Task: estimate the r²SCAN result for Ni2AgCuIn2 [P3m1, No. 156] (-2% isotropic strain within the (11-20) plane).
Answer: cell volume per atom 14.8 A^3/atom

Task: estimate the Stillinger-Weber (force field) result for Zn2SeS [P-4m2] (3 + 3 superlattice).
Answer: cell volume per atom 21.3 A^3/atom

In the lab, CuSeO3 (P21/c) at ambient pressure shows a volume of 13.36 Å³/atom (diffraction).
Q: What does rVV10 give for CuSeO3 [P-1] (at 2 GPa) (remark: not the ground state)?
A: The cell volume per atom is 13.4 A^3/atom.

Q: What does EAM (force field) give for TaW5 [P-3m1, No. 164]?
A: The cell volume per atom is 16.1 A^3/atom.

Q: What does SG4 give for TaW4 [I4/m]?
A: The cell volume per atom is 16.1 A^3/atom.

Q: What does WC give for LaIr3Zn2 [P6/mmm, No. 191]?
A: The cell volume per atom is 17.2 A^3/atom.

Task: estimate the vdW-DF-C09 result for NaCuHgSnSe4 [I-4].
Answer: cell volume per atom 27.7 A^3/atom

Q: What does LDA+U give for YScV2O8 [I-4, No. 82]?
A: The cell volume per atom is 10.7 A^3/atom.